PBE gives corundum-type Nb2Co4O9 an enthalpy of formation of -1.6 eV per atom.
r²SCAN+D3 predicts that FeAl [Pm-3m] has a bulk modulus B0 of 108 GPa. Experiment gives it a bulk modulus of 150 GPa (B2).
HSE06 predicts that MgFe2O4 [Imma] (remark: the highest polar mode's) has an ωTO(Γ) of 691 cm-1.
SCAN gives FeSi-type RuGe an enthalpy of formation of -0.4 eV per atom.
HSE06 predicts that rock-salt sodium fluoride has a total (electronic + ionic) dielectric constant of 5. Experimentally, it has a static permittivity of 4.9 (NaCl type).
PBEsol gives perovskite sodium manganese trifluoride an enthalpy of formation of -2.4 eV per atom.
r²SCANh predicts that hexagonal CrH [P63/mmc] has a bulk modulus B0 of 101 GPa. When it is measured, the bulk modulus is 248 GPa (298 K, DAC XRD compression).
r²SCAN+rVV10 gives CeSn3 [Pm-3m] a m_spin(Ce) of 0.95 μ_B.
PBE+D3 gives antifluorite magnesium germanide an enthalpy of formation of -0.3 eV per atom. Experimentally, Mg2Ge (Fm-3m) has a formation enthalpy of -115 kJ/mol (298 K, derived from thermodynamic data).
LDA predicts that rock-salt sodium bromide has a total (electronic + ionic) dielectric constant of 6. As measured, it has a static permittivity of 6.28.
revPBE+D3 gives rock-salt potassium chloride a mean atomic volume of 32 Å³ per atom. When KCl (Fm-3m) is measured, the volume is 31.15 Å³/atom (diffraction).
r²SCAN0 predicts that CsCl-type CuSc has an enthalpy of formation of -0.2 eV per atom.
LDA predicts that PtS (platinum(II) sulfide) [P42/mmc] has a calculated direct gap Eg^dir of 0.56 eV. In the lab, it shows an optical gap of 0.8 eV (300 K, direct).
optB88-vdW predicts that CuSiO3·H2O [R-3] has a m_spin(Cu) of 0.61 μ_B.
r2SCAN predicts that AuCu3-type In3Yb has a longitudinal elastic wave velocity of 3.30 km s⁻¹, a shear-wave speed of 1.94 km s⁻¹ and a θ_Debye of 221 K.
TASK gives 2-manganese tetraphosphide (r2SCAN-optimized structure) a calculated direct gap Eg^dir of 0.71 eV. Experimentally, MnP4 (monoclinic 8-layer (8L), C2/c) has a band gap of 0.28 eV (single crystal, thermal gap, twice the resistivity activation energy, resistivity vs temperature).